DFT results

Task: estimate the HSE06@PBE result for 3R-MoSe<sub>2</sub> (space group No. 160).
Answer: calculated band gap E<sub>g</sub> 1.15 eV
When MoSe2 (R3m) is measured, the optical gap is 1.54 eV (nanostructure, 1 layer, photoluminescence).

Q: What does PET-OMat-S (machine-learned potential) give for AuCoTi<sub>2</sub>P<sub>2</sub> (space group No. 31)?
A: The heat of formation is -0.70 eV atom⁻¹.

Task: estimate the PBEsol result for FeTiLa<sub>2</sub>O<sub>6</sub> (space group No. 123).
Answer: mass per unit volume 6.935 g/cm^3, average nearest-neighbor distance 2.061 Å, length of lattice vector a 3.872 Å, c 7.625 Å and mean Fe-site bond distance (CN = 6) 1.923 Å

Task: estimate the revTPSS result for delta-Ga<sub>3</sub>Ni<sub>5</sub> (uniaxial strain ∥ [100]: +3%).
Answer: calculated band gap E<sub>g</sub> 0.00 eV

Q: What does SevenNet-0 (machine-learned potential) give for WCoNi2 (space group Pmmm) (remark: not the ground state)?
A: The compression modulus is 266 GPa.

Task: estimate the LDA result for SnZrPb<sub>2</sub>O<sub>6</sub> (space group No. 160) (+1.6% equibiaxial strain in (0001)).
Answer: electron effective mass 0.35 m₀

Task: estimate the PBEsol result for MgCe (space group No. 221) (+2.4% uniaxial deformation along [001], cell otherwise fixed) (remark: doubtful).
Answer: average DOS within approximately ±0.2 eV of the Fermi level 4.096 states/eV per atom

Task: estimate the MACE-MPA-0 (machine-learned potential) result for TaLi<sub>2</sub>AsO<sub>6</sub> (space group No. 146).
Answer: compression modulus 147 GPa

Q: What does PBE+D3(BJ) give for HfTiBr8 (space group P2) (remark: doubtful)?
A: The electron effective mass is 3.36 m₀.

Task: estimate the rSCAN result for ordered AlP<sub>0.5</sub>As<sub>0.5</sub> (space group No. 8).
Answer: cell volume per atom 21.6 A^3/atom

Q: What does PBEsol give for beta-quartz SiO<sub>2</sub> (+0.75% equibiaxial strain in (10-10))?
A: The cell volume per atom is 13.9 A^3/atom.
In experiments on unstrained SiO2 (P6222), the volume is 13.23 Å³/atom (diffraction).

Task: estimate the r2SCAN result for WRb<sub>2</sub>I<sub>6</sub> (space group No. 225).
Answer: average DOS within approximately ±0.2 eV of the Fermi level 1.136 states/eV per atom, G<sub>VRH</sub> 5.81 GPa, E<sub>VRH</sub> 15.13 GPa, elastic constant C<sub>11</sub> 17.34 GPa, elastic constant C<sub>12</sub> 10.48 GPa and elastic constant C<sub>44</sub> 8.26 GPa

Task: estimate the r2SCAN result for Hf<sub>2</sub>PbBaO<sub>6</sub> (space group No. 107) (remark: doubtful).
Answer: harmonic mean of the directional hole effective masses 1.147 m₀

Q: What does r2SCAN+rVV10 give for ordered W<sub>0.5</sub>Mo<sub>0.5</sub>O<sub>3</sub> (space group No. 123) (P4/mmm ordered phase, 33% dissimilar pairs) (remark: doubtful: it includes the strain energy of another functional's geometry)?
A: The energy relative to the ordered Fm-3m structure is -0.954 meV/atom.

Task: estimate the PBEsol result for Sr2RuNbO6 (space group P4/mmm).
Answer: average DOS within approximately ±0.2 eV of the Fermi level 0.270 states/eV per atom, degree of spin polarisation around E<sub>F</sub> -28.37 % and maximum spin magnetic moment on a single atom 0.809 Bohr magnetons

Task: estimate the r2SCAN result for HfSrO<sub>3</sub> (space group No. 63).
Answer: cell volume per atom 13.6 A^3/atom

Task: estimate the r2SCAN result for ordered BaZr<sub>0.5</sub>Ti<sub>0.5</sub>O<sub>3</sub> (space group No. 123) (initial space group P4mm) (remark: doubtful: it includes the strain energy of another functional's geometry).
Answer: heat of formation -3.50 eV atom⁻¹

Task: estimate the PBEsol result for a freestanding sheet of Nb<sub>2</sub>GeO<sub>2</sub>.
Answer: WF 5.26 eV

Task: estimate the PBE result for NiNbSi (space group No. 216).
Answer: cell volume per atom 15.2 A^3/atom

Q: What does PBEsol give for a freestanding sheet of WS<sub>2</sub> (in-plane ε<sub>xx</sub> = ε<sub>yy</sub> = +3%)?
A: The ionisation energy is 5.60 eV.

Task: estimate the PBEsol result for NbTi<sub>2</sub>N<sub>3</sub> (space group No. 71).
Answer: calculated band gap E<sub>g</sub> 0.00 eV

Task: estimate the PBE0@PBE result for ordered WS<sub>0.25</sub>Se<sub>1.75</sub> (space group No. 156) (+2.4% (0001) biaxial strain, out-of-plane dimension fixed).
Answer: calculated band gap E<sub>g</sub> 1.64 eV

Q: What does PBEsol give for W<sub>2</sub>GaCuO<sub>8</sub> (space group No. 3) (+1.5% equibiaxial strain in (100))?
A: The maximum distance from Cu to its first-shell neighbors is 2.199 Å and the strain perpendicular to the (100) plane is -1.488 %.

Q: What does PBE+D3 give for ordered CdSe<sub>0.5</sub>Te<sub>0.5</sub> (space group No. 156) (+3% (0001) biaxial strain, out-of-plane dimension fixed) (remark: without LO-TO splitting)?
A: The highest Γ-point phonon frequency is 162 1/cm.

Task: estimate the optB88-vdW result for B2 NiAl (space group Pm-3m).
Answer: compression modulus 156 GPa
When NiAl (Pm-3m) is measured, the bulk modulus is 158 GPa.

Task: estimate the PBEsol result for PbTaSe<sub>2</sub> (space group No. 187) (uniaxial strain ∥ [11-20]: -2%).
Answer: length of lattice vector a 3.420 Å, c 9.364 Å, mass per unit volume 9.692 g/cm^3, average nearest-neighbor distance 2.680 Å, shortest Pb–neighbor distance in the first coordination shell 3.017 Å and maximum distance from Pb to its first-shell neighbors 3.017 Å
Experimentally, unstrained PbTaSe2 (alpha phase, hexagonal, P-6m2) has a = 3.45, c = 9.35 Å (X-ray diffraction).

Task: estimate the HSE06 result for a freestanding sheet of MoS<sub>2</sub> (uniaxial strain of -2% parallel to the shortest primitive vector).
Answer: calculated direct band gap 2.254 eV

Task: estimate the r2SCAN result for LaKSiS<sub>4</sub> (space group No. 11) (uniaxial strain ∥ [100]: -1%).
Answer: calculated band gap E<sub>g</sub> 3.12 eV

Q: What does r2SCAN give for BaAlSi (space group P-6m2)?
A: The wavenumber of the lowest-lying optical phonon at the Brillouin zone centre (negative if imaginary) is 117.9 1/cm.

Q: What does r2SCAN give for Ni<sub>2</sub>CoRuSi<sub>8</sub> (space group No. 10) (remark: doubtful: it includes the strain energy of another functional's geometry)?
A: The heat of formation is -0.36 eV atom⁻¹.

Q: What does PBEsol give for CsCl-type GdMg (remark: doubtful)?
A: The average DOS within approximately ±0.2 eV of the Fermi level is 1.178 states/eV per atom and the degree of spin polarisation around E<sub>F</sub> is -15.23 %.

Q: What does HSEsol give for AlIn<sub>2</sub>P<sub>3</sub> (space group No. 156)?
A: The calculated band gap E<sub>g</sub> is 1.93 eV.